Calculated properties

- tetragonal Sr2NiIr3Sb4 in P-4m2: r2SCAN calculated energy band gap 0.0 eV
- tetragonal LaCoRuSi2 in I-4m2: HSE06 calculated energy band gap 0.0 eV
- monoclinic Rb5AtCl4 in C2/m: r2SCAN+rVV10 calculated energy band gap 3.9 eV
- rhombohedral Si3H in R-3m: HSE06 calculated energy band gap 1.4 eV
- rhombohedral Y8Si3PTe3 in R-3m: r2SCAN+rVV10 calculated energy band gap 0.0 eV
- rhombohedral Ca3SnCl8 in R-3m: HSE06 calculated energy band gap 4.4 eV
- monoclinic GaTaO4 in C2/m: HSE06 calculated energy band gap 5.4 eV; vs experimental value: GaTaO4 (P2/c): band gap = 4.61 eV (powder, diffuse reflectance)
- triclinic Ba4(HF2)(PF6)3F4 in P-1: HSE06 calculated energy band gap 8.5 eV
- Ti3ON3 in I-43m: r2SCAN calculated energy band gap 0.0 eV
- LaCoAl in C2/m: r2SCAN calculated energy band gap 0.0 eV
- rhombohedral HgGa2I2 in R-3m: HSE06 calculated energy band gap 0.6 eV
- cubic KAg3ZrS4 in P-43m: HSE06 calculated energy band gap 2.4 eV
- monoclinic Rb3K2IrO6 in C2/m: HSE06 calculated energy band gap 1.0 eV
- tetragonal EuBi(PO4)2 in I-4m2: r2SCAN calculated energy band gap 0.4 eV
- monoclinic K3Ce2ScS6 in C2/m: HSE06 calculated energy band gap 2.8 eV
- rhombohedral CsTl2LaBr6 in R3: HSE06 calculated energy band gap 4.6 eV